At the DFT-PBEsol level, MgBi2O6 (P42/mnm) (+3% uniaxial deformation along [110]) shows a cell volume per atom of 13.1 Å³/atom.
At the DFT-r2SCAN level, V2CrC2 (Cmc21) shows an enthalpy of formation of -0.40 eV/atom.
According to DFT-r2SCAN, Li5PSe (P4/mmm) has a bulk modulus K of 39 GPa.
According to DFT-r2SCAN, TiFeNiZn (F-43m) (same cell size and shape as TiFeNiAl) (remark: doubtful) has a magnetization M of 0.20 μB per atom.
At the HSE06+D3 level, C14H12Cl6Si2 (P-1) shows a calculated minimum direct band gap of 5.255 eV.
At the DFT-PBEsol level, AgMnBi (P4/nmm) shows a D_calc of 9.193 g/cm^3, an average nearest-neighbor distance of 2.813 Å, a cell length a of 4.156 Å, a unit-cell edge length c of 7.777 Å and an avg. NN distance at the Ag site (10 neighbors) of 3.131 Å.
According to OFR2, Ba2Au3 (R-3m) has a mean density of states in a window of roughly ±0.2 eV centred on EF of 0.527 states/eV per atom.
At the DFT-PBEsol level, InBr (Cmcm) (-4.5% biaxial strain parallel to (010)) (remark: without LO-TO splitting) shows a highest-frequency Γ mode without LO–TO splitting of 96 cm⁻¹.
At the DFT (LDA) level, Ga6SeTe8 (P3m1) (remark: doubtful: it includes the strain energy of another functional's geometry) shows an enthalpy of formation of -0.21 eV/atom.
According to DFT-HSE06, MnCoPd2Ni2 (P2/m) has a magnetization M of 1.52 μB per atom.
At the DFT-PBEsol level, Co2NiAl3 (P4/mmm) shows an enthalpy of formation of -0.64 eV/atom.
At the HSE06+D3(BJ) level, BrI (Cmcm) (input geometry: Cmc2_1, No. 36) (remark: doubtful: it includes the strain energy of another functional's geometry) shows an enthalpy of formation of -0.35 eV/atom. When BrI (Cmc21) is measured, the formation enthalpy is -2.5 kcal/mol (298 K).
According to DFT-PBEsol, Sc4Ni6SnGe3 (Pm) (under 3 GPa) has a cell volume per atom of 14.6 Å³/atom.
According to SevenNet-0 (machine-learned potential), TaRu2Ni3Al4 (P4mm) has a G_VRH of 49.61 GPa, a modulus of elasticity (Hill average) of 137.1 GPa, an elastic constant C11 of 238.8 GPa, an elastic constant C12 of 176.7 GPa, an elastic constant C13 of 166.3 GPa and an elastic constant C33 of 248.9 GPa.
At the DFT-PBEsol level, TlGaTe2 (I4/mcm) shows a cell volume per atom of 29.5 Å³/atom. Experimentally, it has a volume of 30.48 Å³/atom (diffraction).
At the DFT-r2SCAN level, Mo3NP (Cmcm) (same cell size and shape as Cr3NP) shows a mean density of states in a window of roughly ±0.2 eV centred on EF of 0.516 states/eV per atom.